At the PET-OMat-S (machine-learned potential) level, Ag2Na2Br3I (C2, #5) shows a shear modulus (VRH average) of 3.27 GPa, an aggregate Young's modulus Y (VRH) of 9.23 GPa, a max. Γ phonon freq. (computed cell) of 167.1 cm-1, an E_mix (ref. Ag4Br3I and Na4Br3I, both I-42m) of -3.392 meV per atom, a Poisson's ratio νH in the Hill approximation of 0.413 and a vL (polycrystal) of 2.441 km/s.
At the r2SCAN+rVV10 level, Zn6SSe4Te (P3m1, #156) shows a V/N of 23 Å^3/atom.
According to HISS+SOC, LaCu2InO4 (P-3m1) (-3% biaxial strain in the (0001) plane) (remark: without LO-TO splitting) has a maximum zone-center phonon frequency (no LO-TO splitting) of 742 cm-1.
According to LDA (VWN), NiLaSi2 (R-3m, #166) has an average DOS within approximately ±0.2 eV of the Fermi level of 0.412 states/eV per atom and an average Fermi velocity of 5.261 10⁵ m/s.
According to GFN1-xTB (tight binding), tetradymite-type Bi2Te2Se (R-3m, #166) (remark: without LO-TO splitting) has a maximum zone-center phonon frequency (no LO-TO splitting) of 178 cm-1. Experimentally, Bi2Te2Se (R-3m) has a highest zone-centre phonon of 155 cm⁻¹ (at 10 K, by Raman scattering, on a single crystal).
According to AM05, BaIn2Sb (P4mm) has a V/N of 33 Å^3/atom.
According to PET-OMAD-S (machine-learned potential), CuPdBa2Sb2 (P-6m2, #187) has a B0 of 50 GPa.
According to HSE, GdLi3As2 (P-3m1, #164) has a total magnetic moment per atom of 1.2 μB per atom.
According to vdW-DF-cx, RuK2O2Cl4 (I4/mmm, #139) has a formation energy from the elements of -1.4 eV/atom.
At the r²SCAN level, CaSrNBr (R-3m, #166) (on the lattice of SrCaNI) (remark: without LO-TO splitting) shows a maximum zone-center phonon frequency (no LO-TO splitting) of 434 cm-1.
According to SCAN+rVV10, double perovskite NbScBa2O6 (Fm-3m, #225) has a V/N of 14 Å^3/atom.
At the SCAN+rVV10 level, Cd3MgS2Se2 (Pm, #6) shows a formation energy from the elements of -0.9 eV/atom.